DFT results

According to SevenNet-l3i5 (machine-learned potential), IrCuCd₄Al₂ [R3m, no. 160] (remark: without LO-TO splitting) has a highest optical phonon frequency at Γ of 307 1/cm.

At the r2SCAN level, TiTaRu₂ [Fm3̄m, no. 225] shows an atomic volume of 15 Å3/atom.

At the PBE level, ScAgOS [I4̄m2, no. 119] shows a theoretical density of 5.074 g/cm3, an average nearest-neighbor distance ⟨d_NN⟩ of 2.346 Å, a unit-cell parameter a of 5.052 Å, a cell parameter along the c axis of 10.30 Å and an average Sc-site bond length (first coordination sphere) of 2.425 Å.

According to HSE06@PBE, WMoO₆ [P4/n, no. 85] (+1.5% biaxial strain in the (001) plane, other dimensions held) has a calculated band-gap energy of 1.8 eV.

At the PET-OMat-S (machine-learned potential) level, YSb [P6₃/mmc, no. 194] shows a Debye temperature (elastic) of 261.2 K.

At the PBEsol level, CsCl-type RuAl (+1.2% biaxial strain in the (001) plane) (remark: without LO-TO splitting) shows a highest optical phonon frequency at Γ of 316 1/cm.

At the WC level, γ-Fe (remark: not the ground state) shows an electronic density of states near the Fermi level (within about 0.2 eV) of 1.549 states/eV per atom, an average v_F of 3.740 10⁵ m/s, a DOS spin polarization near E_F of 4.19 % and a maximum local spin moment of 0.907 Bohr magnetons. When Fe (Fm-3m) is measured, the ordered moment is 0.7 μB (fcc, for Fe, metastable fcc phase).

According to SevenNet-l3i5 (machine-learned potential), ZnIn₂Se₂Te₂ [C2, no. 5] (remark: without LO-TO splitting) has a highest optical phonon frequency at Γ of 180 1/cm.

At the optB88-vdW level, Nb₂CN [P4/mmm, no. 123] (+3% shear strain between [001] and [110]) shows a calculated band-gap energy of 0.0 eV.

At the PBEsol level, a 2D slab of MoSe₂ (on the lattice of MoS2) shows a wavenumber of the lowest-lying optical phonon at the Brillouin zone centre (negative if imaginary) of 169.8 1/cm.

According to PW91, Ru₅Cu₂Al₃ [P2/m, no. 10] (at 15 GPa) has an atomic volume of 13 Å3/atom.

At the MACE-MPA-0 (machine-learned potential) level, Co₂Ni [P4/nmm, no. 129] shows a ΔE_f of 0.0 eV/atom.

At the r2SCAN level, YGa₂ [P6/mmm, no. 191] (-1.5% uniaxial strain along [0001]) shows a cell parameter along the c axis of 4.079 Å, a theoretical density of 6.146 g/cm3, an average nearest-neighbor distance ⟨d_NN⟩ of 2.662 Å and an average lateral strain of 0.174 %. When unstrained YGa2 (P6/mmm) is measured, a = 4.197, c = 4.094 Å (polycrystal, powder X-ray diffraction).

At the PBE level, SiSn [F4̄3m, no. 216] (remark: without LO-TO splitting) shows a highest optical phonon frequency at Γ of 334 1/cm.

At the HSE06 level, cubic PbTiO₃ shows a calculated band-gap energy of 2.8 eV.

According to r2SCAN, cubic KCdF₃ [Pm3̄m, no. 221] has an atomic volume of 17 Å3/atom. Measurements on KCdF3 (Pnma) find a volume of 16.13 Å³/atom (diffraction).

At the PBE level, Zr₄CN₃ [Pm3̄m, no. 221] shows an atomic volume of 12 Å3/atom.

At the PBEsol level, Ac₃Ge [P6₃/mmc, no. 194] shows a ΔE_f of -0.2 eV/atom.

According to PBEsol, PbTiO₂Se [P4mm, no. 99] has an atomic volume of 17 Å3/atom.

According to PET-OMat-S (machine-learned potential), Mg₂TlInH₆ [P4/mmm, no. 123] (+1.2% biaxial strain in the (100) plane) has a total energy per atom referenced to zero strain of 0.847 meV per atom and an average in-plane stress (σ_xx + σ_yy)/2 (tensile > 0) of 0.819 GPa.

At the PBE level, IrCu [P6̄m2, no. 187] shows a wavenumber of the lowest-lying optical phonon at the Brillouin zone centre (negative if imaginary) of 97.68 1/cm.

According to PBEsol, Al₂AsP [R3m, no. 160] (+1% biaxial strain in the (11-20) plane) (remark: without LO-TO splitting) has a highest optical phonon frequency at Γ of 431 1/cm.

According to optB86b-vdW, δ′-NbN [P63/mmc] has a wavenumber of the lowest-lying optical phonon at the Brillouin zone centre (negative if imaginary) of 177.4 1/cm.

At the PBEsol+D3(BJ) level, Hg₂SeTe [R3m, no. 160] shows a wavenumber of the lowest-lying optical phonon at the Brillouin zone centre (negative if imaginary) of 16.40 1/cm.